Computed values

| Formula | Space group | Method | Remark | Computed bandgap energy [eV] | expt. |
|---|---|---|---|---|---|
| CuInZr2S6 | P-1, triclinic | r²SCAN+rVV10 | - | 0.88 | - |
| NaCrTiO4 | Pnma, orthorhombic | DFT-HSE06 | - | 3.19 | - |
| Ni12Zn4B | Im-3m, cubic | DFT-r2SCAN | - | 0.00 | - |
| Li2InGaSi2Te2Se6 | P1, triclinic | DFT-HSE06 | - | 2.99 | - |
| Bi2(SeO4)3 | R-3 | DFT-HSE06 | - | 4.78 | - |
| C7N2S2F5 | C2/c, monoclinic | r²SCAN+rVV10 | - | 1.44 | - |
| NaLi3CdGe2TeSe6 | Cc, monoclinic | DFT-HSE06 | - | 2.72 | - |
| KLiAgSbSe4 | I-4, tetragonal | DFT-HSE06 | - | 1.56 | - |
| GaAl4As5 | P2_1, monoclinic | DFT-HSE06 | - | 2.16 | - |
| Cd2GeSiAs4 | I-4 | DFT-HSE06 | - | 1.01 | - |
| CuZn2GaTe4 | Pc, monoclinic | HSE06 with spin-orbit coupling | - | 1.31 | - |
| KMg2BiSe | Pnma | HSE06+D3 | - | 1.65 | - |
| Cu4Ga3AlTe8 | P-4m2 | DFT-HSE06 | - | 0.69 | CuAl0.25Ga0.75Te2 (alloy, I-42d): band gap = 1.34 eV (nanostructure) |
| Li11Mg2Ga5Al6O24 | C2/m | r²SCAN0 | - | 8.33 | - |
| Yb2Si5N8 | Pmn2_1, orthorhombic | DFT-HSE06 | - | 2.44 | - |
| UZr3C4 | I4/mmm, tetragonal | DFT-r2SCAN | - | 0.00 | - |
| SrMgC4 | P42/nnm | DFT-HSE06 | - | 4.40 | - |
| ScC8 | P6/mmm, hexagonal | DFT-r2SCAN | - | 0.00 | - |
| Ba16GaZr3O24 | P1 | r²SCAN0 | - | 2.90 | - |
| CsSi | I41/acd | r²SCAN+rVV10 | - | 1.34 | - |
| BaTm2O4 | Cmcm, orthorhombic | DFT-HSE06 | 4f levels left out | 4.42 | - |
| ScMoCo2SiAs | Pmn2_1, orthorhombic | DFT-HSE06 | - | 0.00 | - |
| Al2GeO5 | Cc, monoclinic | DFT-HSE06 | - | 5.99 | - |
| LaScS3 | Pnma | DFT-r2SCAN | - | 2.07 | - |